[LDA] Sc2PtAl4Si2 (space group No. 139) (remark: doubtful: it includes the strain energy of another functional's geometry): enthalpy of formation = -0.69 eV atom⁻¹
[HSE06] Ba3SiS (space group No. 74): enthalpy of formation = -1.04 eV atom⁻¹
[r²SCAN] K2CeCu2S4 (space group No. 12): enthalpy of formation = -1.39 eV atom⁻¹
[WC] BeCd3SeTe3 (space group No. 38) (remark: doubtful: it includes the strain energy of another functional's geometry): enthalpy of formation = -0.40 eV atom⁻¹
[SCAN+rVV10] TiPt3Se6Te2 (space group No. 156): enthalpy of formation = -0.67 eV atom⁻¹
[LAK] B2 ScRh (space group No. 221): enthalpy of formation = -1.07 eV atom⁻¹ [experiment: formation enthalpy = -189 kJ/mol]
[vdW-DF2] Sr2LaTaO6 (space group C2/m) (remark: doubtful: it includes the strain energy of another functional's geometry): enthalpy of formation = -3.51 eV atom⁻¹
[r²SCAN] CsCuTlBi (space group No. 160): enthalpy of formation = -0.15 eV atom⁻¹
[PBEsol] Fe3Rh2 (space group No. 123): enthalpy of formation = 0.03 eV atom⁻¹
[LAK] Ba3Lu2S6 (space group No. 139): enthalpy of formation = -2.38 eV atom⁻¹
[MACE-MPA-0 (machine-learned potential)] TiO3 (space group Cmcm) (remark: doubtful: it includes the strain energy of another functional's geometry): enthalpy of formation = -2.16 eV atom⁻¹
[optPBE-vdW] AgCuHgSiSe4 (space group I-4): enthalpy of formation = -0.24 eV atom⁻¹
[LDA] Cs4RbCuO2Se (space group P4/mmm) (remark: doubtful: it includes the strain energy of another functional's geometry): enthalpy of formation = -1.20 eV atom⁻¹
[PET-OMAD-S (machine-learned potential)] Zr6GeSi (space group No. 187): enthalpy of formation = -0.44 eV atom⁻¹
[PBEsol] OsAsP (space group No. 10): enthalpy of formation = -0.38 eV atom⁻¹
[PBEsol] Na5CuO2Te (space group No. 123): enthalpy of formation = -1.06 eV atom⁻¹